Simulation summary

GLLB-SC gives WMoSe3Te in P3m1 (-2.25% uniaxial strain along [11-20], other dimensions held) a calculated band gap of 1.20 eV.

DFT-r2SCAN predicts that CrCs₃F₁₂Mn₂ in Amm2 has an electronic DOS in a window of about ±0.4 eV centered on the Fermi energy of 0.119 states/eV per atom, a spin polarization near the Fermi level of 100 % and a maximum local spin moment of 3.274 μ_B.

SevenNet-0 (machine-learned potential) gives NiO₆Ti₂Zn in R3 (-3% uniaxial strain along [1-100]) a cell volume per atom of 10.4 Å³ per atom.

GLLB-SC predicts that WZ InP (+3.6% uniaxial strain along [0001], other dimensions held) has a calculated Eg^dir of 1.094 eV. Experiment gives InP (P63mc) a band gap of 1.42 eV (nanostructure, 300 K, photoluminescence).

DFT-r2SCAN predicts that ScGa4Al3N8 in Pm (-3% uniaxial strain along [100], other dimensions held) has a hole eff. mass (directional harmonic avg.) of 0.730 m_0, a strain energy per atom of 11.32 meV/atom and a tension-positive uniaxial stress of -10.42 GPa.

HSEsol predicts that a two-dimensional structure of GeSb₂Te₄ has a calculated band gap of 0.58 eV.

DFT-r2SCAN predicts that HfOs₂ Laves phase (-0.75% uniaxial strain along [11-20]) has a cell volume per atom of 16.5 Å³ per atom.

DFT-r2SCAN predicts that B2 YAu in Pm-3m has a cell volume per atom of 23.0 Å³ per atom. Measurements on YAu (Pm-3m) find a volume of 22.54 Å³/atom (diffraction).

DFT-PBE predicts that LuNiP in F-43m has a stiffness matrix element C44 of 41.81 GPa, a Poisson's ratio νH in the Hill approximation of 0.319, a polycrystalline longitudinal elastic wave velocity vl of 4.576 km/s, a S-wave velocity of the polycrystalline material of 2.358 km/s and a ΘD (elastic) of 306.4 K.

DFT-PBE predicts that As₂In₃P in P3m1 has a ΔHf of -0.25 eV/atom.

Stillinger-Weber (force field) predicts that CdHg₂Te₅Zn₂ in Imm2 (+0.75% uniaxial strain along [100]) has a minimum optical phonon frequency ω_min at the Γ point (imaginary modes negative) of 33.25 cm^-1.

WC gives NNb in Fm-3m a ⟨vF⟩ of 8.667 10⁵ m/s.

DFT-PBE predicts that ordered Sc₀.₅Al₀.₅N in P3m1 (+3% biaxial strain in the (0001) plane) has a calculated band gap of 2.69 eV.

GFN1-xTB (tight binding) predicts that AsGaInP in R3m (-1.2% biaxial strain in the (0001) plane) has a strain energy per atom of 2.584 meV/atom and a half-trace of the in-plane stress tensor (compression negative) of -1.422 GPa.

DFT-PBEsol predicts that WMoN2 in Imm2 (+1% uniaxial strain along [100]) has a cell volume per atom of 9.9 Å³ per atom.

DFT-PBEsol predicts that RuCoNiSi6 in P3m1 has an electronic DOS in a window of about ±0.2 eV centered on the Fermi energy of 0.375 states/eV per atom.

HSEsol predicts that CdS₆Sn₅ in Pm has a calculated Eg^dir of 1.197 eV.

rev-vdW-DF2 predicts that PtCo3Ge2Si2 in Pm (at 12 GPa) (remark: doubtful: the average over energy may be far from the value at the Fermi level itself, and can even change the other way) has an electronic DOS in a window of about ±0.2 eV centered on the Fermi energy of 0.399 states/eV per atom.

GLLB-SC gives BiCuP₂Se₆ in P-31c (+1.5% uniaxial strain along [11-20], other dimensions held) a calculated band gap of 1.73 eV. As measured, unstrained BiCuP2Se6 (P-31c) has a band gap of 1.2 eV (powder, 295 K, diffuse reflectance).

GFN1-xTB (tight binding) predicts that AlB₃N₄ in Imm2 (at 3 GPa) has a conduction-band effective mass of 0.74 m_0.

LAK predicts that spinel CdCr₂S₄ in Fd-3m (spins alternating (001) planes) (remark: doubtful: it includes the strain energy of another functional's geometry) has an energy relative to the FM-initialized state of 41.95 meV per Cr atom.

DFT (LDA) gives a two-dimensional structure of GeSSe (on the lattice of PtSSe) (remark: doubtful) an ionization potential (IP) of 6.55 eV.

MACE-MPA-0 (machine-learned potential) predicts that HfO₆Sr₂Ti in P4mm has a compression modulus of 135 GPa.

SevenNet-0 (machine-learned potential) gives TaWRh3Co3 in P-4m2 a Hill-averaged shear modulus GH of 54.70 GPa, a Young's modulus (Voigt–Reuss–Hill average) of 151.4 GPa, a stiffness matrix element C11 of 256.0 GPa, a stiffness matrix element C12 of 196.9 GPa, a stiffness matrix element C13 of 187.0 GPa and a stiffness matrix element C33 of 301.6 GPa.

DFT-PBE gives ordered Ge₁.₅Si₁.₅N₄ in Pm (remark: doubtful: it includes the strain energy of another functional's geometry) a ΔHf of -0.47 eV/atom.

DFT-PBE gives ordered In₀.₂Al₀.₈P in R3m (-2% uniaxial strain along [0001]) a conduction-band effective mass of 0.35 m_0.

PBE+D3(BJ) gives SnGe2SiO8 in C2/m a conduction-band effective mass of 0.25 m_0.

DFT-r2SCAN gives AgAl₈Cu₂Pt in C222 (remark: doubtful: it includes the strain energy of another functional's geometry) a ΔHf of -0.23 eV/atom.

r2SCAN+rVV10 gives Sn3Si4C3Ge4 in R3m a ΔHf of 0.41 eV/atom.

DFT-PBEsol gives AlC₂Cr₄Ga in P-6m2 a ΔHf of -0.22 eV/atom.

WC predicts that BaS₂ in C2/c (+1% biaxial strain in the (001) plane) has a strain energy per atom of 0.993 meV/atom and a half-trace of the in-plane stress tensor (compression negative) of 0.547 GPa.

DFT-PBEsol predicts that NaScO2 in I41/amd (at 4.5 GPa) (remark: without LO-TO splitting) has a highest-frequency Γ mode without LO–TO splitting of 503 cm^-1.